Simulation summary

According to WC, AgCuBrI (space group P3m1, no. 156) has a calculated band gap of 0.57 eV.

According to PET-MAD-S 1.6 (machine-learned potential), CaWS4 (space group I41/a) has a bulk modulus of 44 GPa.

According to GFN1-xTB (tight binding), ordered Sn₀.₅Ge₀.₅ (space group Amm2, no. 38) (-1.5% uniaxial strain along [100]) has a volume of 20.0 Å³/atom.

According to r2SCAN, ScTaPt₄Ga₂ (space group P-6m2, no. 187) (on the lattice of ScTaNi4Ga2) has a density of states within about 0.2 eV of the Fermi level of 0.351 states/eV per atom.

According to r2SCAN, ZrPb2 (space group Fddd) has a calculated band gap of 0.00 eV.

According to HSEsol, TaNiGa (space group F-43m, no. 216) has a calculated smallest direct gap of 0.420 eV.

According to HSE12, La₂YIn₃S₆ (space group C2/m, no. 12) (+0.75% biaxial strain in the (010) plane) has a calculated smallest direct gap of 2.504 eV.

According to PBEsol, ZrCuAl (space group Imma, no. 74) (+3% uniaxial strain along [010], other dimensions held) has a density of states within about 0.2 eV of the Fermi level of 1.154 states/eV per atom, an energy relative to the unstrained cell of 9.991 meV/atom and a uniaxial stress, positive in tension of 6.500 GPa.

According to r2SCAN, Sc₃Ga (space group Immm, no. 71) has a volume of 21.6 Å³/atom.

According to rMS-RPBEl, CaRhAs (space group P213) has a formation energy of -0.84 eV/atom.

According to SevenNet-0 (machine-learned potential), OsAl₂B₂ (space group P4/mbm, no. 127) has a shear modulus (Hill average) of 80.47 GPa, a Young's modulus (Hill average) of 217.9 GPa, an elastic constant C11 of 424.2 GPa, an elastic constant C12 of 233.5 GPa, an elastic constant C13 of 169.4 GPa and an elastic constant C33 of 302.2 GPa.

According to PET-MAD-S 1.6 (machine-learned potential), SrPd₂Si₂ (space group P4/nmm, no. 129) (remark: without LO-TO splitting) has a highest zone-center phonon frequency of 290 cm-1.

At the r2SCAN+D3(BJ) level, ordered Hf₀.₅Zr₀.₅S₁.₂₅Se₀.₇₅ (space group Pm, no. 6) (+4.5% shear strain between [100] and [010]) shows a hole mass (harmonic mean over directions) of 0.304 m_e, an energy relative to the unstrained cell of 8.233 meV/atom and a shear stress of 2.483 GPa.

According to HSE06+BSE, PbZrO₃ (space group Amm2, no. 38) has a median energy of the optical transitions of 6.117 eV.

According to SevenNet-l3i5 (machine-learned potential), NbAs (space group I4₁md, no. 109) (on the lattice of NbP) has an elastic constant C44 of 75.19 GPa, a Poisson's ratio (Hill average) of 0.369, a longitudinal speed of sound in a polycrystal of 6.745 km/s, a transverse speed of sound in a polycrystal of 3.073 km/s and an elastic Debye temperature of 408.2 K. Measurements on unstrained NbAs (Weyl semimetal phase, I41md) find a Debye temperature of 450 K (single crystal, calorimetric, thermal relaxation calorimetry).

According to PBEsol, SrAg₄Ge₃ (space group P4/mmm, no. 123) has a bulk modulus of 78 GPa.

At the r2SCAN level, In₂Te (space group P6₃/mmc, no. 194) shows a volume of 32.0 Å³/atom.

According to rev-vdW-DF2, WNb₂S₆ (space group P-6m2, no. 187) (at 1 GPa) has a density of states within about 0.2 eV of the Fermi level of 0.578 states/eV per atom.

According to r2SCAN, V₅MnSi₂ (space group P-4m2, no. 115) (-0.75% uniaxial strain along [001]) has a volume of 12.3 Å³/atom.

According to SG4, ordered Sc₀.₂₅Al₀.₇₅N (space group P-43m, no. 215) has a bulk modulus of 186 GPa.

At the GLLB-SC level, CsO₂Cl (space group Cmcm, no. 63) (+3% biaxial strain in the (100) plane) shows a calculated band gap of 5.13 eV.

At the PET-OMat-S (machine-learned potential) level, PtNi₂Ge₄ (space group R-3m, no. 166) shows a bulk modulus of 124 GPa.

According to LDA, Mg₂Ga₂Te₂Se₃ (space group P-3m1, no. 164) has a shear modulus (Hill average) of 15.20 GPa, a Young's modulus (Hill average) of 40.64 GPa, an elastic constant C11 of 71.88 GPa, an elastic constant C12 of 44.13 GPa, an elastic constant C13 of 20.63 GPa and an elastic constant C33 of 64.45 GPa.

According to optB86b-vdW+SOC, CaFeSb₂ (space group P4/nmm, no. 129) (at 3 GPa) has a density of states within about 0.2 eV of the Fermi level of 0.672 states/eV per atom, a largest spin moment on one atom of 1.354 μB and a largest orbital moment on one atom, in size of 0.079 μB.